compound  space group  system  theory  remark  result  lab value
Y2LuScO6  R3  R3 ordering, 54% unlike pairs  SevenNet-l3i5 (machine-learned potential)  -  ΔH_f -3.55 eV atom⁻¹  -
SnGeTe2  R-3m  -  PET-OMAD-S (machine-learned potential)  -  mean atomic volume 28.2 Å³ per atom  -
Ga3AlN4  Pm  ε_biax = -1% in the (001) plane  DFT-PBEsol  -  longest center-to-vertex distance in the Ga coordination polyhedron 1.953 Å; strain perpendicular to the (001) plane 0.651 %  -
MgZnSSe  P3m1  ε_biax = -2% in the (0001) plane  DFT-PBE  -  conduction-band effective mass 0.20 m0  -
ideal beta-cristobalite GeO2  Fd-3m  -  MACE-MPA-0+D3(BJ) (machine-learned potential)  -  mean atomic volume 21.2 Å³ per atom  GeO2 (P42/mnm): volume = 9.26 Å³/atom (diffraction)
Ge3Si5  Cmm2  +1.6% uniaxial strain along [010]  DFT-r2SCAN  without LO-TO splitting  highest-frequency Γ mode without LO–TO splitting 490 1/cm  -
GaAlO3  R-3  ε_biax = +2.4% in the (10-10) plane  r2SCAN+D3(BJ)  -  calculated bandgap 4.03 eV  GaAlO3 (alloy, R-3c): band gap = 6.45 eV (film, XPS energy-loss onset)
W4Se7Te  P3m1  ε_biax = +1% in the (0001) plane  PBE+D3(BJ)  -  strain perpendicular to the (0001) plane -0.384 %  -
L12 NiPt3  -  ε_biax = -2.4% in the (110) plane  MACE-MPA-0 (machine-learned potential)  -  mean atomic volume 14.4 Å³ per atom  -
CdZnTe2  P3m1  6 GPa  HSE06@PBE  -  calculated bandgap 1.91 eV  -
Ga3PAsSb  Imm2  -  DFT (LDA)  doubtful: the gap is so narrow that the bands may be crossed or inverted  calculated bandgap 0.14 eV  -
Heusler LiPd2Ge  Fm-3m  -  rev-vdW-DF2  -  density of electronic states g(E) within roughly 0.2 eV on either side of the Fermi level 0.465 states/eV per atom; mean carrier speed at the Fermi energy 6.910 10⁵ m/s  -
Mn2P  P-62m  -  SevenNet-l3i5 (machine-learned potential)  -  mean atomic volume 11.6 Å³ per atom  volume = 12.26 Å³/atom (diffraction)
W2NbCN2  Pm  -  MS2  doubtful: it includes the strain energy of another functional's geometry  ΔH_f -0.36 eV atom⁻¹  -
fcc Pd  -  -  GFN1-xTB (tight binding)  -  Hill shear modulus 12.92 GPa; aggregate Young's modulus Y (VRH) 37.67 GPa; elastic stiffness constant C11 154.9 GPa; elastic stiffness constant C12 147.0 GPa; elastic stiffness constant C44 26.92 GPa  shear modulus = 44 GPa (ultrasonic pulse-echo overlap), Young's modulus = 123 GPa (polycrystal, conventional grain size), C11 = 234 GPa, C12 = 176 GPa (cubic, single crystal), C44 = 71.7 GPa (single crystal, 300 K, adiabatic)
wurtzite MgSe  -  -  PBE+D3(BJ)  -  bulk modulus B 50 GPa  MgSe (Fm-3m): bulk modulus = 62.8 GPa (powder, energy-dispersive X-ray diffraction under pressure)
CdAgCu  Imma  -  PET-MAD-S 1.6 (machine-learned potential)  -  bulk modulus B 89 GPa  -
HfWZr2S8  C2/m  -  MACE-MPA-0 (machine-learned potential)  -  bulk modulus B 41 GPa  -
berlinite AlPO4  -  ε_biax = -2% in the (0001) plane  DFT-PBE  -  mean atomic volume 13.3 Å³ per atom  unstrained AlPO4 (P3121): volume = 12.89 Å³/atom (diffraction)
Pt2SSeTe2  Pm  -2% biaxial strain in the (001) plane  rev-vdW-DF2  -  longest center-to-vertex distance in the S coordination polyhedron 2.502 Å; strain perpendicular to the (001) plane 1.498 %  -
zincblende ZnS  F-43m  -  DFT-PBE  doubtful: it includes the strain energy of another functional's geometry  energy relative to the P63mc (form 1) phase -1.62 meV/atom  -
SiNbO4  R-3m  -  SCAN  -  calculated bandgap 0.00 eV  -
body-centered cubic Ta  -  -  PW91  -  mean atomic volume 18.3 Å³ per atom  volume = 18.01 Å³/atom (diffraction)
B1 BeO  -  -  PBE+D3  doubtful: it includes the strain energy of another functional's geometry  energy relative to the P42/mnm phase 272.0 meV/atom  -